{"formula": "intermetallic Eu2Cu12Zn3Ga2", "sg": "R-3m", "xc": "PBE+U", "mean atomic volume [Å³/atom]": 15.3}
{"formula": "intermetallic FeCdIn8", "sg": "C222", "xc": "MACE-MPA-0 (machine-learned potential)", "mean atomic volume [Å³/atom]": 25.7}
{"formula": "yttrium aluminum nitride Y2Al3N5", "sg": "R-3m", "xc": "MACE-MPA-0 (machine-learned potential)", "mean atomic volume [Å³/atom]": 10.9}
{"formula": "silver copper chloride AgCuCl2", "sg": "P3m1", "case": "+2.4% biaxial strain in the (0001) plane", "xc": "LDA", "mean atomic volume [Å³/atom]": 20.6}
{"formula": "titanium ruthenium oxide TiRuO3", "sg": "R3c", "case": "at 2.5 GPa", "xc": "r²SCAN", "mean atomic volume [Å³/atom]": 10.2}
{"formula": "intermetallic PtCu5", "sg": "C2/m", "case": "-0.5% uniaxial strain along [001]", "xc": "r²SCAN", "mean atomic volume [Å³/atom]": 12.2}
{"formula": "indium phosphide", "case": "-1% uniaxial strain along [110]", "lab value": "unstrained InP (F-43m): volume 25.03 Å³/atom (diffraction)", "xc": "GGA-PBEsol", "mean atomic volume [Å³/atom]": 25.3}
{"formula": "RhPt", "sg": "R-3m", "case": "-1.6% biaxial strain in the (0001) plane", "xc": "PET-MAD-S 1.6 (machine-learned potential)", "mean atomic volume [Å³/atom]": 14.3}
{"formula": "Al3P3As8", "sg": "P-6", "xc": "GGA-PBEsol", "mean atomic volume [Å³/atom]": 24.9}
{"formula": "CaMg2PBi", "sg": "P3m1", "case": "+1.2% biaxial strain in the (11-20) plane", "xc": "GGA-PBEsol", "mean atomic volume [Å³/atom]": 25.5}
{"formula": "MoWSSe3", "sg": "P3m1", "case": "+3% uniaxial strain along [0001]", "xc": "rev-vdW-DF2", "mean atomic volume [Å³/atom]": 20.4}
{"formula": "nevskite (bismuth monoselenide)", "lab value": "BiSe (Fm-3m): volume 26.87 Å³/atom (diffraction)", "xc": "GFN1-xTB (tight binding)", "mean atomic volume [Å³/atom]": 26.7}
{"formula": "K5Sr2As3", "sg": "I4/mmm", "xc": "LDA", "mean atomic volume [Å³/atom]": 33.0}
{"formula": "Al4TeSeS2", "sg": "P3m1", "xc": "rVV10", "mean atomic volume [Å³/atom]": 25.4}
{"formula": "Cu2NiSn", "sg": "Pmmn", "lab value": "Cu2NiSn (Fm-3m): volume 13.26 Å³/atom (diffraction)", "xc": "GGA-PBE", "mean atomic volume [Å³/atom]": 14.3}
{"formula": "W3Ge2Si4", "sg": "Cm", "case": "+0.75% biaxial strain in the (001) plane", "xc": "r²SCAN", "mean atomic volume [Å³/atom]": 14.1}